Simulation summary

Formula; Space group; Case; Functional; Remark; Result; experiment
NaO₆Pb₂Ru; P2₁/c; (001) surface, 4.0 Å film; r2SCAN; -; magnetic moment 0.1 μB/atom; -
Br₂GeI₂Rb₂; I4/mmm; -; r2SCAN; -; formation energy -1.4 eV/atom; -
Ag₃BiTe₄; C2/m; -; r2SCAN+SOC; -; density of states within about 0.4 eV of the Fermi level 0.414 states/eV per atom; -
Au₂Y₃Zn; P4/mmm; (110) surface, 10.1 Å film; r2SCAN; -; "mean distance to the nearest neighbour 2.969 Å; distance between the film's outermost nuclei 7.662 Å; shortest distance between two atoms 2.940 Å"; -
Al₂As₅B₄P; Cm; neutral Vac_As defect (site 4 of 5), 36-atom cell; HSE06; -; "calculated widest gap near the Fermi level 0.247 eV; calculated gap between filled and empty levels 0.000 eV"; -
Ti2NbCN2; I4/mmm; -; PBEsol; without LO-TO splitting; highest zone-center phonon 658 cm-1; -
Ag₃CuHg₂S₈Si₂; P1; -; PBEsol; -; volume 21 Å³/atom; -
In₂PdSc; Cmcm; (001) surface, 14.5 Å film; HSE06; -; work function 4.0 eV; -
fergusonite YNbO4; C2/c; Cu substituting for Nb, 1 in 4; HSE06; -; "calculated widest gap near the Fermi level 3.137 eV; calculated gap between filled and empty levels 1.662 eV"; undoped YNbO4 (monoclinic fergusonite, C2/c): band gap = 4.56 eV (powder, 300 K, diffuse reflectance)
AtNTh; P4/nmm; two-dimensional crystal, 1 layer; HSE06+D3(BJ); -; calculated band gap 3.7 eV; -
2H-tantalum diselenide; -; Sb_Se defect, 6.25% Sb; HSE06+D3(BJ); doubtful: the cell isn't fully relaxed; density of states within about 0.4 eV of the Fermi level 0.473 states/eV per atom; -
Bi₄S₅Se; C2/m; -; HSE12s; -; calculated band gap 1.0 eV; -
CSn₃; Pmmn; -; rSCAN; doubtful: it includes the strain energy of another functional's geometry; formation energy 0.6 eV/atom; -
Cu₂GeO₄; Fddd; Mo_Ge defect, 1 in 4; PBEsol; -; substitution energy -1.4 eV; -
FeRuSnZr; F4̄3m; (110) surface, 4.4 Å film; PBEsol+DMFT; -; "largest lasting moment of a d shell in the paramagnet 1.605 μB; largest instantaneous moment of a d shell 2.219 μB; mass enhancement of the quasiparticles 2.746"; -
delafossite CuAlO2; R-3m; (11-20) surface, 8.5 Å film; r2SCAN+D3(BJ); -; ionization potential 4.7 eV; -